Simulation summary

crystal & space group & case & method & remark & atomic volume [A^3/atom] & measured \\
\hline
ordered MgSe$_{0.75}$S$_{0.25}$ & No. 221 & - & DFT (PBEsol) & - & 20.0 & - \\
Ga3AsSb2 & P3m1 & +3% biaxial strain in the (0001) plane & DFT-LDA & - & 27.0 & - \\
ordered GeZr$_{0.5}$Ti$_{0.5}$O$_{3}$ & No. 107 & - & r2SCAN meta-GGA & - & 13.4 & - \\
ordered Ca$_{0.5}$Sr$_{0.5}$SnO$_{3}$ & No. 123 & at 12 GPa & PET-OMAD-S (machine-learned potential) & - & 12.3 & - \\
HgCo$_{5}$O$_{6}$ (mercury cobalt oxide) & No. 156 & at 8 GPa & DFT (PBE) & - & 11.6 & - \\
ordered Ge$_{0.5}$Si$_{0.5}$O$_{2}$ & No. 65 & +1.6% biaxial strain in the (001) plane & PET-OMAD-S (machine-learned potential) & - & 8.8 & - \\
Hf4CoIr3Sb4 & P-43m & - & DFT (PBEsol) & - & 19.9 & - \\
MgTiO$_{3}$ (magnesium titanium oxide) & No. 160 & - & DFT (PBE) & doubtful: the cell isn't fully relaxed & 12.0 & MgTiO3 (R-3): volume 10.25 Å³/atom (diffraction) \\
chalcopyrite CuGaSe$_{2}$ & - & +2% biaxial strain in the (001) plane & DFT (PBE) & - & 23.2 & unstrained CuGaSe2 (I-42d): volume 21.76 Å³/atom (293 K, diffraction) \\
Nb$_{2}$O$_{10}$PV & No. 6 & - & DFT (PBE) & - & 15.0 & - \\
LaAgOS & P3m1 & - & r2SCAN meta-GGA & - & 22.1 & LaAgOS (P4/nmm): volume 18.53 Å³/atom (diffraction) \\
AlBGa$_{2}$N$_{4}$ & No. 156 & at 8 GPa & DFT (PBEsol) & - & 9.5 & - \\
PdCo$_{2}$ intermetallic & No. 71 & - & DFT (PBEsol) & - & 11.9 & - \\
Cd$_{5}$S$_{5}$SeZn & No. 3 & - & Stillinger-Weber (force field) & - & 24.4 & - \\
Ti$_{3}$NiSi$_{4}$ (titanium nickel silicide) & No. 6 & +0.5% uniaxial strain along [010] & MACE-MPA-0 (machine-learned potential) & - & 14.0 & - \\
HfO$_{8}$SiSn$_{2}$ & No. 65 & -1.5% biaxial strain in the (001) plane & MACE-MPA-0 (machine-learned potential) & - & 11.1 & - \\
ordered W$_{0.5}$Mo$_{0.5}$SiC$_{2}$ & No. 156 & P3m1 order with 40% unlike pairs & DFT (PBEsol) & - & 11.5 & - \\
PbTe (lead telluride) & No. 194 & - & PET-OMat-S (machine-learned potential) & - & 36.0 & PbTe (Fm-3m): volume 29.18 Å³/atom (diffraction) \\
PtNi3SiGe3 & Pm & -2% biaxial strain in the (001) plane & DFT (PBEsol) & - & 13.3 & - \\
HfTaTi$_{2}$Si$_{4}$ (hafnium tantalum titanium silicide) & No. 6 & - & DFT (PBEsol) & - & 15.2 & - \\
RuNiSi$_{4}$ (ruthenium nickel silicide) & No. 166 & at 7.5 GPa & DFT (PBEsol) & - & 13.3 & - \\
CHf$_{4}$N$_{3}$ & No. 65 & +0.75% uniaxial strain along [010] & PET-OMat-S (machine-learned potential) & - & 11.9 & - \\
CsCl-type TiZn & - & started as CsCl type & MACE-MPA-0 (machine-learned potential) & - & 15.5 & - \\
ordered W$_{0.75}$Mo$_{0.25}$Se$_{1.5}$Te$_{0.5}$ & No. 25 & - & PET-OMat-S+D3(BJ) (machine-learned potential) & - & 21.2 & - \\